According to r2SCAN+SOC, delta-Pd2Al3 (P-3m1) (at 1.5 GPa) has a volume of 15.7 Å³ per atom.

According to DFT-PBEsol, the sodium scandium osmium hydride NaScOsH6 (F-43m, No. 216) has a static dielectric constant of 16.1.

At the PET-OMat-S (machine-learned potential) level, the tungsten carbide W4C3 (R3m, No. 160) (remark: without LO-TO splitting) shows a highest zone-center phonon frequency of 694 cm⁻¹.

According to PET-OMAD-S (machine-learned potential), the Mg-Sc-Pt-Cu compound MgScPtCu (F-43m, No. 216) has a volume of 16.0 Å³ per atom.

According to DFT-r2SCAN, the Nb-V-Pd compound NbV3Pd8 (C2/m, No. 12) (remark: without LO-TO splitting) has a highest zone-center phonon frequency of 228 cm⁻¹.

According to DFT-r2SCAN, ScPbIO6 (P312, No. 149) has a hole mass (harmonic mean over directions) of 0.683 m_e.

At the DFT (LDA) level, the potassium cadmium antimonide KCd4Sb3 (P4/mmm, No. 123) (remark: without LO-TO splitting) shows a highest zone-center phonon frequency of 155 cm⁻¹.

According to DFT-PBEsol, Ga6N2P2SbAs (P1) has a bulk modulus of 91 GPa.

At the r2SCAN+rVV10 level, ordered Hg0.75Zn0.25S0.75Te0.25 (R3m, No. 160) shows a volume of 26.0 Å³ per atom.

According to DFT-HSE06, the Zr-Cu-Ga compound ZrCu2Ga (Fm-3m, No. 225) (-1.5% uniaxial strain along [111]) has a density of states within about 0.2 eV of the Fermi level of 0.239 states/eV per atom, a mean Fermi velocity of 9.197 10⁵ m/s, an energy relative to the unstrained cell of 1.883 meV/atom and a uniaxial stress, positive in tension of -2.825 GPa.

According to optB86b-vdW, YAuSn (P63mc) has a volume of 23.2 Å³ per atom. In the lab, it shows a volume of 22.87 Å³/atom (diffraction).

According to DFT-PBEsol, TiMo2Sn (Ama2) (remark: doubtful) has a resistivity at 300 K of 86.8 μΩ cm.